{"formula": "HfPd2Au", "sg": "P4/mmm", "case": "(110) face, 4.8 Å thick", "xc": "hybrid DFT (HSE06)", "calculated band gap [eV]": 0.00}
{"formula": "Pt6BSi17P12", "sg": "P1", "xc": "rev-vdW-DF2", "calculated widest gap near the Fermi level [eV]": 0.485, "calculated gap between filled and empty levels [eV]": 0.000}
{"formula": "Ag2In", "sg": "P-6m2", "case": "Sn-for-In substitution (Sn_In) (site 1 of 3), site fraction 1/16", "xc": "DFT-PBEsol", "remark": "doubtful", "density of states within about 0.4 eV of the Fermi level [states/eV per atom]": 0.258}
{"formula": "LaPt4CuGa2", "sg": "R-3m", "case": "Zn-for-Ga substitution (Zn_Ga), 12.5% Zn doping", "xc": "DFT (r2SCAN)", "density of states within about 0.4 eV of the Fermi level [states/eV per atom]": 0.399}
{"formula": "CdZn2S2Se", "sg": "R3m", "case": "(11-20) face, 3.9 Å thick", "xc": "MVS", "electron affinity [eV]": 3.03}
{"formula": "AgSn5", "sg": "Cmmm", "xc": "DFT (r2SCAN)", "remark": "doubtful", "density of states within about 0.2 eV of the Fermi level [states/eV per atom]": 0.469}
{"formula": "Nb2VWC3", "sg": "R3m", "case": "(11-20) face, 6.1 Å thick", "xc": "r2SCAN+SOC", "density of states within about 0.2 eV of the Fermi level [states/eV per atom]": 0.507}
{"formula": "VTe2H", "sg": "R3m", "case": "nanosheet, 3-layer-thick film", "xc": "HISS", "calculated band gap [eV]": 1.47}
{"formula": "MnS2", "sg": "Pm", "case": "neutral S-site vacancy (V_S) (site 4 of 4), 24-atom simulation cell", "xc": "vdW-DF2", "density of states within about 0.4 eV of the Fermi level [states/eV per atom]": 0.278, "spin polarisation near the Fermi level [%]": -2.06, "net spin moment of the cell [μB]": 1.681, "largest spin moment on one atom [μB]": 2.898}
{"formula": "Sr2PtPd3Ga4", "sg": "P-4m2", "case": "neutral Pt-on-Ga antisite defect (Pt_Ga) (site 1 of 3), 30-atom simulation cell", "xc": "OFR2", "density of states within about 0.4 eV of the Fermi level [states/eV per atom]": 0.487}
{"formula": "Zr4GaSi", "case": "thin (101)-oriented layer, around 8 Å in thickness, indices relative to the ordered structure's axes, outermost Ga exchanged for Sn", "xc": "optPBE-vdW", "work function [eV]": 3.70}
{"formula": "V2MoO6", "sg": "P42/mnm", "xc": "DFT-PBEsol", "elastic constant C33 [GPa]": 438.3, "elastic constant C44 [GPa]": 136.2, "Poisson's ratio (Hill average)": 0.293}
{"formula": "ordered Cs0.2Rb0.8F", "sg": "C2/m", "case": "(010) face, 6.0 Å thick", "xc": "hybrid DFT (HSE06)", "surface energy [J/m²]": 0.34}
{"formula": "A15 Cr3Ir", "xc": "DFT (LDA)", "density of states within about 0.4 eV of the Fermi level [states/eV per atom]": 1.315}
{"formula": "L12 Pt3Ag", "sg": "Pm-3m", "xc": "DFT-PBEsol", "lattice constant a [Å]": 3.939, "observed": "a = 3.89 Å (L1_2)"}
{"formula": "KAuCl2", "sg": "P63/mmc", "case": "Te-for-Cl substitution (Te_Cl), site fraction 1/16", "xc": "rMGGAC", "net spin moment of the cell [μB]": 0.958, "largest spin moment on one atom [μB]": 0.421}
{"formula": "ZrNb5N6", "sg": "P-6m2", "case": "C-for-N substitution (C_N) (site 1 of 3), site fraction 1/24", "xc": "GAM", "remark": "doubtful: it includes the strain energy of another functional's geometry", "substitution energy [eV]": 1.15}
{"formula": "SrAu10Zn2", "sg": "P-1", "case": "neutral native Zn interstitial (Zn_i), 26-atom simulation cell", "xc": "DFT (r2SCAN)", "largest shift of a host atom [Å]": 1.052}
{"formula": "Te4AsP3S2", "sg": "Cm", "xc": "rVV10", "mean distance from As to its 6 nearest neighbours [Å]": 2.920, "mean distance from P to its 6 nearest neighbours [Å]": 2.841}
{"formula": "In4GaAs4Sb", "sg": "Cm", "case": "(010) face, 8.6 Å thick", "xc": "HISS", "calculated band gap [eV]": 1.73}
{"formula": "CoPt3Ni4", "sg": "P4/mmm", "case": "Fe substituting for Pt (site 1 of 2), 8.33% Fe", "xc": "DFT (LDA)", "density of states within about 0.4 eV of the Fermi level [states/eV per atom]": 1.396, "spin polarisation near the Fermi level [%]": -36.43, "net spin moment of the cell [μB]": 21.36, "largest spin moment on one atom [μB]": 2.937}
{"formula": "Na3WO3F3", "sg": "R3", "xc": "WC", "remark": "doubtful: it includes the strain energy of another functional's geometry", "formation energy [eV per atom]": -2.54}
{"formula": "Cu2GeSe3", "sg": "Cmc21", "case": "(100) face, 11.7 Å thick", "xc": "SevenNet-l3i5 (machine-learned potential)", "surface energy [J/m²]": 0.16}
{"formula": "Nb3Zn", "sg": "Pm-3n", "case": "neutral Nb vacancy, 32-atom cell, Zn-rich", "xc": "DFT (r2SCAN)", "formation energy [eV]": 1.94}
{"formula": "Ra2MgF6", "sg": "I4/mmm", "case": "(100) surface, 6.1 Å film", "xc": "hybrid DFT (HSE06)", "surface energy [J/m²]": 0.53}
{"formula": "ordered PtS0.5Se1.5", "case": "neutral S-on-Pt antisite defect (S_Pt) (next to 1 S and 5 Se) in a sheet, 24-atom simulation cell", "xc": "HISS", "remark": "doubtful", "electron affinity [eV]": 4.21}
{"formula": "CaAl2Se4", "case": "(100) film, about 7 Å thick (on the ordered crystal's own axes), with S for the outermost Se", "xc": "DFT-PBEsol", "calculated smallest direct gap [eV]": 3.165}
{"formula": "NbV5C4", "sg": "P4/m", "xc": "PET-MAD-S 1.6 (machine-learned potential)", "formation energy [eV per atom]": -0.39}
{"formula": "anti-ThCr2Si2-type La2BiO2", "case": "Li-for-Bi substitution (Li_Bi), site fraction 1/5", "xc": "r2SCAN+SOC", "substitution energy [eV]": 1.44}
{"formula": "TaMoN2", "sg": "P-3m1", "case": "(11-20) face, 5.7 Å thick", "xc": "DFT (r2SCAN)", "calculated band gap [eV]": 0.00}
{"formula": "PbHfO3", "sg": "P21/m", "xc": "HSEsol", "calculated smallest direct gap [eV]": 3.853, "observed": "PbHfO3 (perovskite, Pbam): band gap = 3.4 eV (optical measurement)"}
{"formula": "Ge4C", "sg": "C2/m", "case": "(110) face, 7.2 Å thick", "xc": "AM05", "remark": "doubtful: it includes the strain energy of another functional's geometry", "surface energy [J/m²]": 0.87}